Calculated properties

According to MACE-MPA-0 (machine-learned potential), InGa2BSb4 in P3m1 has a bulk modulus of 52 GPa. According to PET-MAD-S 1.6+D3(BJ) (machine-learned potential), ordered Ge0.2Si0.8C in I-4m2 has a bulk modulus of 206 GPa. At the GGA-PBE level, ordered Ga0.5Al0.5N in P3m1 shows a bulk modulus of 180 GPa. According to SevenNet-0 (machine-learned potential), manganese cadmium gallium carbide (Mn6CdGaC2) in P4/mmm has a bulk modulus of 125 GPa. According to GGA-PBEsol, rock salt zirconium nitride has a bulk modulus of 270 GPa. When it is measured, the bulk modulus is 249 GPa (cubic rocksalt). According to MACE-MPA-0 (machine-learned potential), ordered Sc0.25Ga0.25Al0.5N in Cm has a bulk modulus of 162 GPa. According to MACE-MPA-0 (machine-learned potential), zirconium disulfide in Fm-3m has a bulk modulus of 102 GPa. As measured, ZrS2 (P-3m1) has a bulk modulus of 32.7 GPa (powder, synchrotron XRD without pressure medium). At the GFN1-xTB (tight binding) level, Ga3PAs2 in I-4m2 (on the lattice of In3PAs2) shows a bulk modulus of 27 GPa. At the GGA-PBE level, InAlSb2 in P3m1 shows a bulk modulus of 42 GPa. According to PBE+D3(BJ), Al4SeS3 in P3m1 has a bulk modulus of 34 GPa. According to SevenNet-l3i5 (machine-learned potential), ordered Sr0.5Ca0.5SnO3 in P4/mmm has a bulk modulus of 147 GPa. At the PET-OMat-S (machine-learned potential) level, the Ir-Rh-Co compound IrRh2Co3 in Cm shows a bulk modulus of 161 GPa. At the PET-MAD-S 1.6 (machine-learned potential) level, CuAu-ordered GaAs0.5Sb0.5 in P-4m2 shows a bulk modulus of 56 GPa. At the rVV10 level, GaAlP2 in P-4m2 shows a bulk modulus of 79 GPa. At the MACE-MPA-0 (machine-learned potential) level, barium titanium lead oxide (Ba2TiPbO6) in Fm-3m shows a bulk modulus of 131 GPa. According to GGA-PBE, ordered Sn0.75Si0.25O2 in R-3 has a bulk modulus of 212 GPa. At the GGA-PBE level, Pb4CdSe3Te2 in Cm shows a bulk modulus of 42 GPa. At the GGA-PBE level, gamma-manganese selenide (remark: not the ground state) shows a bulk modulus of 51 GPa. According to MACE-MPA-0 (machine-learned potential), TaW2Mo3C6 in P3m1 has a bulk modulus of 400 GPa. At the PET-OMAD-S (machine-learned potential) level, ordered Cd0.5Zn0.5S in P-4m2 shows a bulk modulus of 67 GPa. According to rigid-ion Morse (force field), stishovite (SiO2) in P42/mnm has a bulk modulus of 297 GPa. As measured, it has a bulk modulus of 302 GPa (rutile-type (stishovite), ultrasonic interferometry). At the GGA-PBE level, vanadium iron antimonide (VFeSb) in F-43m shows a bulk modulus of 160 GPa. At the GGA-PBE level, CdZn3S2Se2 in P3m1 shows a bulk modulus of 57 GPa. At the PET-OMat-S (machine-learned potential) level, In3AlAsSb3 in R3m shows a bulk modulus of 51 GPa. According to PET-MAD-S 1.6 (machine-learned potential), YAg2AlH8 in I-4 has a bulk modulus of 52 GPa. At the EAM (force field) level, the Mo-Al compound Mo3Al5 in P4/mmm shows a bulk modulus of 68 GPa. At the WC level, magnesium zirconium nitride (MgZrN2) in R-3m shows a bulk modulus of 183 GPa. At the SevenNet-l3i5 (machine-learned potential) level, ordered AlP0.25As0.75 in Cm shows a bulk modulus of 71 GPa. At the GGA-PBEsol level, cubic SrTiO3 in Pm-3m shows a bulk modulus of 185 GPa. Experimentally, it has a bulk modulus of 179 GPa. According to MACE-MPA-0 (machine-learned potential), strontium ruthenium tin oxide (Sr2RuSnO6) in P4/mmm has a bulk modulus of 151 GPa. According to GGA-PBEsol, ordered Hg0.5Zn0.5S in P3m1 has a bulk modulus of 66 GPa. According to PET-OMAD-S (machine-learned potential), yttrium scandium gallium nitride (YScGaN3) in P3m1 has a bulk modulus of 187 GPa.